{"compound": "MgBeTe2", "space_group": "I-42d, no. 122", "method": "HSE06", "lattice contribution to the a-axis thermal conductivity at 300 K (HSE06 + BTE) [W/(m K)]": 16.97, "κL along b at 300 K (BTE, HSE06) [W/(m K)]": 16.97, "HSE06 κph(300 K) along the crystallographic c axis from the Peierls–Boltzmann equation [W/(m K)]": 14.78, "phonon mean free path at 50% cumulative lattice thermal conductivity at 300 K (BTE, HSE06) [nm]": 100.8, "Tr(κL)/3 of the isotope-pure crystal at 300 K from the phonon Boltzmann equation with HSE06 [W/(m K)]": 18.60, "four-phonon scattering fraction for heat-carrying phonons at 300 K (BTE, HSE06) [%]": 13.8}
{"compound": "MnCoP", "space_group": "Pnma, no. 62", "method": "r2SCAN", "cell volume per atom [Å³ per atom]": 11, "expt.": "volume 11.63 Å³/atom (diffraction)"}